DFT results

When SnHg2SeTe2 (P-3m1) is calculated with PET-OMat-S (machine-learned potential), the compression modulus is 43 GPa.
When Sr2TiGeO6 (Fm-3m) is calculated with MACE-MPA-0 (machine-learned potential), the compression modulus is 168 GPa.
We ran MACE-MPA-0 (machine-learned potential) on Sn2GeSiO6 (R3) and found that its compression modulus is 49 GPa.
When B2 CuZn is calculated with optB88-vdW, the compression modulus is 110 GPa. In the lab, it shows a bulk modulus of 116.2 GPa (from measured elastic constants).